DFT-PBEsol run on AuAl3 [P63/mmc] finished: density of states within about 0.2 eV of the Fermi energy = 0.447 states/eV per atom
DFT-PBE run on Pt, -1.6% [110] uniaxial strain finished: density of states within about 0.2 eV of the Fermi energy = 1.758 states/eV per atom, Fermi-surface average of vF = 4.367 10⁵ m/s, orientationally averaged unscreened plasma frequency = 8.931 eV, directionally averaged resistivity–mean free path product = 3.508 10⁻¹⁶ Ω m² [experiment: unstrained Pt (Fm-3m): plasma energy 5.15 eV (Drude fit by eye to infrared optical constants)]
DFT-PBEsol run on LaB6 [Pm-3m], +3% strain along [001], no Poisson relaxation finished: density of states within about 0.2 eV of the Fermi energy = 0.137 states/eV per atom, strain energy per atom = 12.95 meV/atom, uniaxial stress σ (positive in tension) = 13.42 GPa
DFT-r2SCAN run on rock-salt NbC [Fm-3m] finished: density of states within about 0.2 eV of the Fermi energy = 0.353 states/eV per atom, Fermi-surface average of vF = 8.447 10⁵ m/s, orientationally averaged unscreened plasma frequency = 7.667 eV, directionally averaged resistivity–mean free path product = 7.158 10⁻¹⁶ Ω m²
DFT-PBEsol run on γ-MoC [P-6m2] finished: density of states within about 0.2 eV of the Fermi energy = 0.210 states/eV per atom, Fermi-surface average of vF = 5.746 10⁵ m/s, G_Hill = 257.3 GPa, isotropic Young's modulus in the Voigt–Reuss–Hill (VRH) scheme = 627.6 GPa, single-crystal elastic constant C11 = 653.3 GPa, single-crystal elastic constant C12 = 224.4 GPa
vdW-DF-cx run on PtCu3 [Pm-3m] (remark: doubtful) finished: density of states within about 0.2 eV of the Fermi energy = 0.429 states/eV per atom, Fermi-surface average of vF = 5.524 10⁵ m/s
DFT-r2SCAN run on α-Ta2C, (0001) in-plane biaxial strain of -1.2% finished: density of states within about 0.2 eV of the Fermi energy = 0.222 states/eV per atom, orientationally averaged unscreened plasma frequency = 3.862 eV, intraband plasma frequency ωp (E ∥ ab) = 3.729 eV, intraband plasma energy for polarisation parallel to the c axis = 4.115 eV, directionally averaged resistivity–mean free path product = 22.24 10⁻¹⁶ Ω m², in-plane ρλ product = 23.53 10⁻¹⁶ Ω m²
RPBE run on B2 NiAl [Pm-3m] finished: density of states within about 0.2 eV of the Fermi energy = 0.441 states/eV per atom, Fermi-surface average of vF = 6.702 10⁵ m/s, G_Hill = 69.87 GPa, isotropic Young's modulus in the Voigt–Reuss–Hill (VRH) scheme = 181.8 GPa, single-crystal elastic constant C11 = 195.0 GPa, single-crystal elastic constant C12 = 131.0 GPa [experiment: shear modulus 71.5 GPa (B2, 298 K), Young's modulus 190 GPa, C11 204.6 GPa (single crystal), C12 143 GPa (B2, single crystal, 298 K)]
DFT-PBEsol run on WGeSi [I4mm] finished: density of states within about 0.2 eV of the Fermi energy = 0.156 states/eV per atom, Fermi-surface average of vF = 5.031 10⁵ m/s, G_Hill = 167.4 GPa, isotropic Young's modulus in the Voigt–Reuss–Hill (VRH) scheme = 397.1 GPa, single-crystal elastic constant C11 = 385.1 GPa, single-crystal elastic constant C12 = 134.4 GPa
DFT-PBE run on WTiN [Pmn21], on the lattice of ZrTiN finished: density of states within about 0.2 eV of the Fermi energy = 0.673 states/eV per atom
DFT-PBE run on WMo2Pt [P4/mmm] finished: density of states within about 0.2 eV of the Fermi energy = 0.830 states/eV per atom, Fermi-surface average of vF = 5.843 10⁵ m/s
RPBE run on rock-salt SiC finished: density of states within about 0.2 eV of the Fermi energy = 0.164 states/eV per atom, Fermi-surface average of vF = 5.304 10⁵ m/s, E − E(P63mc, form 1) = 758.2 meV/atom